Calculated properties

formula & symmetry & system & theory & remark & result & lab value \\
\hline
TiPtGa & P6₃/mmc, no. 194 & - & DFT-r2SCAN & - & magnetic moment 0.00 μ_B/atom & - \\
Sr3WN4 & Pmn21 & - & DFT-r2SCAN & - & G 17 GPa; Young's modulus (Y) 49 GPa & - \\
LiNiMnO₄ & Imma, no. 74 & ion: O, by: vacancy, directions: 1 & a learned potential (on structures that it relaxed and DFT didn't) & - & MLIP migration energy for vacancy-mediated O diffusion along the most favorable pathway 1.67 eV & - \\
Sb4Te3S3 & Pmc21 & - & r2SCAN+rVV10 & - & average volume per atom 28.7 A^3/atom & - \\
CaO₃ & Aea2, no. 41 & substitutional Cu on the Ca site & the study of a defect (r2SCAN, against HSE06's band edges) & - & E_f(defect) at EF = (EV + EC)/2 for the most favorable chemical potentials 1.00 eV; defect formation energy at mid-gap on the lowest-energy site under the most favorable growth conditions 1.00 eV & - \\
(0001)-oriented PbZnO₃ surface & R3̄, no. 148 & - & r2SCAN+rVV10 & - & surface formation energy 0.79 J/m² & - \\
Nb₃Be₂B₂ & Immm, no. 71 & - & DFT-r2SCAN & - & density 6.65 g/cm³; decomposition energy (negative if stable) 18 meV atom⁻¹; E_coh 6.22 eV atom⁻¹; density of states at the Fermi level 0.31 per eV per atom & - \\
CaSc₂O & R3̄m, no. 166 & - & DFT-r2SCAN & - & density 3.01 g/cm³; decomposition energy (negative if stable) 223 meV atom⁻¹; E_coh 4.64 eV atom⁻¹; density of states at the Fermi level 0.36 per eV per atom & - \\
(013)-oriented TaNiGe surface & Pnma, no. 62 & no spin & DFT-r2SCAN & - & surface formation energy 2.20 J/m² & - \\
(100)-oriented FeSi-type RuSi surface & P2₁3, no. 198 & - & DFT-r2SCAN & about 0.7 eV more on a face of like energy & semilocal IP 4.70 eV; electron affinity Eea calculated with a semilocal XC functional 4.41 eV & - \\
(101̄2)-oriented HfN surface & P6₃/mmc, no. 194 & - & DFT-r2SCAN & - & work function Φ 3.59 eV & HfN (Fm-3m): work function = 3.7 eV \\
MgZnSeS & P3m1, no. 156 & substitutional Cl on the S site & a hydrogen-like model (on r2SCAN's band mass) & a hydrogen-like estimate & deepest defect level from the nearest band edge (HSE06) 0.04 eV; HSE06 chlorine donor ionization energy 0.04 eV & - \\
La₃YO₆ & Ia3̄, no. 206 & - & DFT-HSE06 & - & computed energy gap 4.55 eV & - \\
CuCd₂₄Zn₇O₃₂ & Cm, no. 8 & - & DFT-r2SCAN & the magnetic order is undecided & magnetic moment 0.02 μ_B/atom & - \\
(202̄5)-oriented Dy₂Rh₃Si surface & R3̄m, no. 166 & - & DFT-r2SCAN & - & surface formation energy 1.67 J/m² & - \\
Sc₂In & P6₃/mmc, no. 194 & - & DFT-r2SCAN & - & G 42 GPa; Young's modulus (Y) 106 GPa & - \\
PdSe2 & Pa-3 & (100) surface & RPBE & - & DFT-RPBE adsorption energy E_ads of H 0.46 eV; DFT-RPBE adsorption energy E_ads of S 0.71 eV; hydrogen adsorption energy minus sulfur adsorption energy calculated with the RPBE functional -0.25 eV & - \\
La2SiN3 & Cmce & - & DFT-HSE06 & - & computed energy gap 0.00 eV & - \\
AuZn5 & P-62m & (10-11) surface & DFT-r2SCAN & - & work function Φ 4.20 eV & - \\
Cu2RhO5 & C2/c & - & DFT-r2SCAN & - & density 6.39 g/cm³; decomposition energy (negative if stable) 87 meV atom⁻¹; E_coh 4.09 eV atom⁻¹ & - \\
Ca3Mo2O7 & Cc & - & r2SCAN+U & - & density 4.62 g/cm³; decomposition energy (negative if stable) 10 meV atom⁻¹ & - \\
Lu(SeO₃)F & P2₁/c, no. 14 & - & DFT-HSE06 & - & formation energy -2.41 eV atom⁻¹ & - \\
Mg₃Nb₆O₁₁ & P3̄m1, no. 164 & - & DFT-r2SCAN & - & average volume per atom 11.8 A^3/atom & volume = 11.80 Å³/atom (diffraction) \\
SrMg₂O₃ & P3̄m1, no. 164 & - & DFT-r2SCAN & - & elongation of the Wulff polyhedron 1.085; ECS flatness 1; largest {hkl} Wulff area fraction 85 %; average surface energy of the equilibrium crystal shape 0.56 J/m²; formation energy of a 5-nanometer particle -2.733 eV atom⁻¹; particle sphericity from the Wulff construction 0.85 & - \\